{"compound": "hcp lithium metal", "space_group": "P63/mmc", "experiment": "volume = 21.34 Å³/atom (78 K, diffraction)", "method": "vdW-DF-C09", "mean atomic volume [Å³/atom]": 20.3}
{"compound": "Si5C", "space_group": "I-4m2", "method": "SevenNet-0 (machine-learned potential)", "mean atomic volume [Å³/atom]": 16.1}
{"compound": "alpha-tin monoselenide", "experiment": "SnSe (Fm-3m): volume = 27.27 Å³/atom (diffraction)", "method": "rVV10", "mean atomic volume [Å³/atom]": 28.8}
{"compound": "GaZrP2F", "space_group": "Amm2", "method": "PET-MAD-S 1.6+D3(BJ) (machine-learned potential)", "mean atomic volume [Å³/atom]": 18.8}
{"compound": "hexagonal diamond silicon", "space_group": "P63/mmc", "experiment": "Si (Fd-3m): volume = 20.02 Å³/atom (diffraction)", "method": "LDA", "mean atomic volume [Å³/atom]": 19.6}
{"compound": "Li2HOI", "space_group": "Pnma", "experiment": "volume = 19.12 Å³/atom (diffraction)", "method": "MACE-MPA-0 (machine-learned potential)", "mean atomic volume [Å³/atom]": 20.3}
{"compound": "Ti3Ag intermetallic", "space_group": "Pm-3m", "experiment": "Ti3Ag (P4/mmm): volume = 17.31 Å³/atom (diffraction)", "method": "EAM (force field)", "mean atomic volume [Å³/atom]": 18.0}
{"compound": "boron nitride", "space_group": "P-6m2", "experiment": "BN (F-43m): volume = 5.91 Å³/atom (diffraction)", "method": "vdW-DF-cx", "mean atomic volume [Å³/atom]": 8.7}
{"compound": "PbGe2Si3C3Sn3", "space_group": "Cm", "method": "LDA", "mean atomic volume [Å³/atom]": 19.0}
{"compound": "NbW2ReS8 (niobium tungsten rhenium sulfide)", "space_group": "Pmm2", "method": "GFN1-xTB (tight binding)", "remark": "doubtful: it relaxed to a cell whose proportions differ from the given one's by over 8%", "mean atomic volume [Å³/atom]": 16.7}
{"compound": "Mg2YLu3 intermetallic", "space_group": "C2", "method": "GGA-PBE", "mean atomic volume [Å³/atom]": 28.1}
{"compound": "PtPd2Ni3Si3 (platinum palladium nickel silicide)", "space_group": "Amm2", "method": "PET-OMAD-S (machine-learned potential)", "mean atomic volume [Å³/atom]": 12.4}
{"compound": "In4As2PSb", "space_group": "I-4", "method": "MACE-MPA-0 (machine-learned potential)", "mean atomic volume [Å³/atom]": 30.3}
{"compound": "InAl2B3Sb3As3", "space_group": "Cm", "method": "PET-OMat-S (machine-learned potential)", "mean atomic volume [Å³/atom]": 22.0}
{"compound": "LaY3Al4O12", "space_group": "Im-3m", "method": "GGA-PBEsol", "mean atomic volume [Å³/atom]": 10.2}
{"compound": "tetragonal thallium indium diselenide", "space_group": "I4/mcm", "experiment": "volume = 27.90 Å³/atom (diffraction)", "method": "GGA-PBE", "mean atomic volume [Å³/atom]": 29.8}